compound; space group; system; method; remark; result; experiment
Hf3NbPd8; Immm; -; HSE06; -; atomic volume 16.6 Å3/atom; -
Li2CdSiSe4; I-4; uniaxial [100] strain of -1.6%; r²SCAN; -; lowest zone-centre optic mode frequency (negative when imaginary) 58.64 cm-1; -
GaAl3P3Sb; Amm2; -; LAK; -; me* 0.19 m0; -
alpha-PbO; P4/nmm; +3% (110) biaxial strain, out-of-plane dimension fixed; rVV10; without LO-TO splitting; top zone-centre optical mode 380 cm-1; -
ScV2B6; P6/mmm; -; PET-OMat-S (machine-learned potential); -; E_form -0.77 eV/atom; -
Sr2Cr2OSe2F2; I4/mmm; 12 GPa; HSE06; -; maximum local spin moment 3.238 μB; -
NaKInGaF6; F-43m; strained +1.5% in shear between [001] and [110]; PBEsol; -; "strain energy 0.109 meV atom⁻¹; shear stress τ 0.165 GPa"; -
BaAu3Ga2; P6/mmm; -; r²SCAN; without LO-TO splitting; top zone-centre optical mode 169 cm-1; -
CaZn5S4Te2; P3m1; -; r²SCAN+SOC; doubtful: it includes the strain energy of another functional's geometry; E_form -0.88 eV/atom; -
ZnCrF6; R-3; -; r²SCAN; without LO-TO splitting; top zone-centre optical mode 644 cm-1; -
MgZnGeS4; I-4; -; PET-OMat-S+D3(BJ) (machine-learned potential); -; atomic volume 21.1 Å3/atom; -
MgZnSe2; R3m; -; PBEsol; without LO-TO splitting; top zone-centre optical mode 294 cm-1; -
ZrTiTe4; P2/m; -; r²SCAN+D3(BJ); -; "lattice parameter a 6.605 Å; lattice parameter b 3.887 Å; cell length c 6.738 Å; theoretical density 6.236 g/cc; mean nearest-neighbor separation 2.804 Å; β angle of the conventional unit cell 90.01 deg"; c = 6.55 Å (X-ray diffraction, on the paper's own axes)
Sc3Mn2Pd; P4/mmm; -; r²SCAN; -; "theoretical density 5.189 g/cc; mean nearest-neighbor separation 2.883 Å; lattice parameter a 3.363 Å; cell length c 9.936 Å; average distance from the Sc site to the atoms in its nearest-neighbour shell 3.076 Å"; -
Mn5Si; Cmmm; 6 GPa; PBEsol; -; "density of states within about 0.2 eV of the Fermi energy 1.201 states/eV per atom; electron spin polarization in an energy window around EF 39.21 %; maximum local spin moment 2.056 μB"; -
MgCdZnO3; Imm2; -; PBEsol; -; "polycrystalline shear wave velocity 2.408 km s⁻¹; Debye temperature from elastic constants 343.3 K"; -
Hf2SnS3Se3; P3m1; (0001)-plane biaxial strain: -1.5%; HSE06+D3(BJ); -; computed band gap 0.57 eV; -
In5AgS8; F-43m; -; PET-OMAD-S (machine-learned potential); -; ω_max(Γ) of the simulation cell 355.9 cm-1; -
Ta4ZnC2S; P-6m2; -; SevenNet-0 (machine-learned potential); -; "shear modulus (VRH average) 51.15 GPa; polycrystalline Young's modulus (Hill) 139.5 GPa; stiffness matrix element C11 235.9 GPa; stiffness matrix element C12 116.7 GPa; stiffness matrix element C13 147.2 GPa; stiffness matrix element C33 243.3 GPa"; -
Cu2CdGeSe3Te; Cm; -; r²SCANh; -; computed lowest direct bandgap 0.679 eV; -
ScAlN2; P-4m2; -1% biaxial strain in the (001) plane; WC; -; "strain energy 1.361 meV atom⁻¹; half-trace of the in-plane stress tensor (compression negative) -1.789 GPa"; -
Mg3ZnO; Pm-3m; -; r²SCAN; -; lowest zone-centre optic mode frequency (negative when imaginary) 154.2 cm-1; -
IrRh2; I4/mmm; -; TM; -; atomic volume 13.8 Å3/atom; -
Mg2PdIn; P4/mmm; -; HSE06; -; "density of states within about 0.2 eV of the Fermi energy 0.267 states/eV per atom; average vF 12.34 10⁵ m/s"; -